At the r²SCAN level, Cu₂ZnGaAlSe₅ (No. 1) shows a formation energy of -0.69 eV per atom.
According to r²SCAN, NpTa₃B₄O₁₆ (No. 21) has a density of 8.08 g/cm³, an energy above competing phases of 55 meV/atom and a cohesive energy of 6.99 eV/atom.
At the r²SCAN level, Sr₃PbO (strontium lead oxide) (No. 194) shows a volume of 28.4 Å³ per atom. Measurements on Sr3PbO (Pm-3m) find a volume of 27.32 Å³/atom (diffraction).
According to r²SCAN, Li4Mg2GaAl (Cmm2) has a magnetic moment of 0.00 μB per atom.